First-principles data

| crystal | symmetry | system | theory | remark | result | measured |
|---|---|---|---|---|---|---|
| WMoSSe3 | C2/m | - | r2SCAN+D3(BJ) | - | lattice parameter a 26.42 Å; unit cell dimension b 3.266 Å; c-axis lattice parameter 5.657 Å; ρ 7.632 g cm⁻³; nearest-neighbor distance averaged over all atoms 2.467 Å; β (conventional cell) 101.9 degrees | - |
| Fe3Co2PtNi6 | Pm | - | DFT-PBEsol | - | lattice parameter a 5.029 Å; unit cell dimension b 3.483 Å; c-axis lattice parameter 7.948 Å; ρ 10.44 g cm⁻³; nearest-neighbor distance averaged over all atoms 2.443 Å; β (conventional cell) 108.0 degrees | - |
| SiO2 | P1 | +2% uniaxial strain along [100] | DFT-HSE06 | - | lattice parameter a 5.024 Å; unit cell dimension b 7.064 Å; c-axis lattice parameter 7.065 Å; ρ 1.919 g cm⁻³; nearest-neighbor distance averaged over all atoms 1.613 Å; distance from silicon to the closest atom in its first coordination shell 1.600 Å | unstrained SiO2 (α-tridymite, triclinic (pseudo-orthorhombic), P1): density 2.281 g/cm³ |
| Pd5NiGe4 | Pm | uniaxial strain ε = +1.5% along [100] | DFT-r2SCAN | - | lattice parameter a 6.657 Å; unit cell dimension b 3.189 Å; c-axis lattice parameter 7.335 Å; ρ 9.399 g cm⁻³; nearest-neighbor distance averaged over all atoms 2.449 Å; distance from palladium to the closest atom in its first coordination shell 2.457 Å | - |
| Na2BaSrB2O6 | Cm | +2% biaxial strain parallel to (100) | DFT-HSE06 | - | lattice parameter a 9.272 Å; unit cell dimension b 5.596 Å; c-axis lattice parameter 6.284 Å; ρ 4.028 g cm⁻³; nearest-neighbor distance averaged over all atoms 1.756 Å; distance from barium to the closest atom in its first coordination shell 2.711 Å | - |
| C6Cl2N4S2 | P21/c | at 6 GPa | HSE06+D3 | - | lattice parameter a 3.425 Å; unit cell dimension b 7.193 Å; c-axis lattice parameter 14.73 Å; ρ 2.462 g cm⁻³; nearest-neighbor distance averaged over all atoms 1.428 Å | - |
| HgMoF6 | P63/mmc | - | rev-vdW-DF2 | doubtful | lattice parameter a 5.606 Å; c-axis lattice parameter 10.80 Å | - |
| C2H6Cl5SeTa | Cmc2_1 | - | HSE06+D3 | - | lattice parameter a 8.167 Å; unit cell dimension b 12.11 Å; c-axis lattice parameter 10.94 Å; ρ 2.867 g cm⁻³; nearest-neighbor distance averaged over all atoms 1.633 Å | - |
| Ta3B4 | Immm | +1.2% biaxial strain in the (001) plane | DFT-r2SCAN | - | lattice parameter a 3.174 Å; unit cell dimension b 3.328 Å; c-axis lattice parameter 13.93 Å; ρ 13.22 g cm⁻³; nearest-neighbor distance averaged over all atoms 2.071 Å; distance from tantalum to the closest atom in its first coordination shell 2.367 Å | Ta3B4 (Immm): a = 3.133 Å (on the paper's own axes); unstrained Ta3B4 (δ, orthorhombic, Immm): density 13.6 g/cm³ (theoretical density) |
| TaW4MoN6 | P-6m2 | +1.5% biaxial strain parallel to (11-20) | DFT-r2SCAN | - | lattice parameter a 2.903 Å; c-axis lattice parameter 17.55 Å; ρ 14.39 g cm⁻³; nearest-neighbor distance averaged over all atoms 2.191 Å; distance from tantalum to the closest atom in its first coordination shell 2.227 Å; distance from tantalum to the furthest atom in its first coordination sphere 2.242 Å | - |
| Fe | Fm-3m | - | DFT-PBEsol | - | lattice parameter a 3.408 Å; ρ 9.375 g cm⁻³; nearest-neighbor distance averaged over all atoms 2.410 Å; distance from iron to the closest atom in its first coordination shell 2.410 Å; distance from iron to the furthest atom in its first coordination sphere 2.410 Å | a = 3.59 Å (γ, fcc); Fe (α, Im-3m): density 7.87 g/cm³ |
| Cd3Zn3SSe5 | Cm | - | DFT-HSE06 | - | lattice parameter a 21.71 Å; unit cell dimension b 4.140 Å; c-axis lattice parameter 6.783 Å; ρ 5.232 g cm⁻³; nearest-neighbor distance averaged over all atoms 2.495 Å; β (conventional cell) 90.01 degrees | - |
| Fr2NiF6 | Fm-3m | - | DFT-HSE06 | - | lattice parameter a 9.189 Å; ρ 5.296 g cm⁻³; nearest-neighbor distance averaged over all atoms 2.115 Å; distance from fluorine to the closest atom in its first coordination shell 1.779 Å; distance from fluorine to the furthest atom in its first coordination sphere 1.779 Å | - |
| V6WFe | Amm2 | - | DFT-r2SCAN | - | lattice parameter a 4.216 Å; unit cell dimension b 5.969 Å; c-axis lattice parameter 8.315 Å; ρ 8.653 g cm⁻³; nearest-neighbor distance averaged over all atoms 2.540 Å; distance from vanadium to the closest atom in its first coordination shell 2.526 Å | - |
| CH6BF4N3 | R3m | - | HSE06+D3 | - | lattice parameter a 7.373 Å; c-axis lattice parameter 8.585 Å; ρ 1.810 g cm⁻³; nearest-neighbor distance averaged over all atoms 1.159 Å; distance from fluorine to the closest atom in its first coordination shell 1.384 Å; distance from fluorine to the furthest atom in its first coordination sphere 1.409 Å | a = 7.452, c = 9.105 Å (diffraction) |
| ScPdSn | P-62m | - | DFT-r2SCAN | - | lattice parameter a 7.516 Å; c-axis lattice parameter 3.589 Å; ρ 7.664 g cm⁻³; nearest-neighbor distance averaged over all atoms 2.804 Å; distance from palladium to the closest atom in its first coordination shell 2.736 Å; distance from palladium to the furthest atom in its first coordination sphere 2.946 Å | a = 7.471, c = 3.62 Å (Fe2P type) |
| AgInTeSe | C2 | - | DFT-HSE06 | - | lattice parameter a 8.989 Å; unit cell dimension b 12.33 Å; c-axis lattice parameter 6.301 Å; ρ 5.722 g cm⁻³; nearest-neighbor distance averaged over all atoms 2.687 Å | - |
| Cd3Zn5S6Te2 | P3m1 | - | DFT-HSE06 | - | lattice parameter a 4.087 Å; c-axis lattice parameter 26.76 Å; ρ 4.768 g cm⁻³; nearest-neighbor distance averaged over all atoms 2.432 Å; distance from tellurium to the closest atom in its first coordination shell 2.584 Å; distance from tellurium to the furthest atom in its first coordination sphere 2.815 Å | - |
| W2MoSiC4 | P3m1 | -1% biaxial strain parallel to (0001) | DFT-r2SCAN | - | lattice parameter a 3.085 Å; c-axis lattice parameter 23.16 Å; ρ 9.390 g cm⁻³; nearest-neighbor distance averaged over all atoms 1.961 Å; distance from silicon to the closest atom in its first coordination shell 1.870 Å; distance from silicon to the furthest atom in its first coordination sphere 1.937 Å | - |
| Ta4Ru2NiAl9 | P4mm | - | DFT-r2SCAN | - | lattice parameter a 3.902 Å; c-axis lattice parameter 15.89 Å; ρ 8.426 g cm⁻³; nearest-neighbor distance averaged over all atoms 2.720 Å; distance from tantalum to the closest atom in its first coordination shell 2.648 Å; distance from tantalum to the furthest atom in its first coordination sphere 2.951 Å | - |
| Y3Ni2MnAl3 | P-62m | -2.25% biaxial strain in the (0001) plane | DFT-PBEsol | - | lattice parameter a 6.762 Å; c-axis lattice parameter 4.041 Å; ρ 5.396 g cm⁻³; nearest-neighbor distance averaged over all atoms 2.684 Å; distance from manganese to the closest atom in its first coordination shell 2.599 Å; distance from manganese to the furthest atom in its first coordination sphere 2.840 Å | - |
| ZrTiTe4 | Cmc21 | at 1.5 GPa | r2SCAN+rVV10 | - | lattice parameter a 3.747 Å; unit cell dimension b 14.84 Å; c-axis lattice parameter 12.15 Å; ρ 6.385 g cm⁻³; nearest-neighbor distance averaged over all atoms 2.719 Å; average distance from the Ti site to its 4 nearest neighbors 2.693 Å | - |
| In2B3N5 | I-4m2 | at 4 GPa | DFT-r2SCAN | - | lattice parameter a 2.836 Å; c-axis lattice parameter 22.25 Å; ρ 6.160 g cm⁻³; nearest-neighbor distance averaged over all atoms 1.767 Å; distance from indium to the closest atom in its first coordination shell 2.063 Å; distance from indium to the furthest atom in its first coordination sphere 2.099 Å | - |
| TiCu3Al8 | C222 | at 6 GPa | DFT-r2SCAN | - | lattice parameter a 4.914 Å; unit cell dimension b 8.767 Å; c-axis lattice parameter 8.164 Å; ρ 4.290 g cm⁻³; nearest-neighbor distance averaged over all atoms 2.504 Å; distance from titanium to the closest atom in its first coordination shell 2.457 Å | - |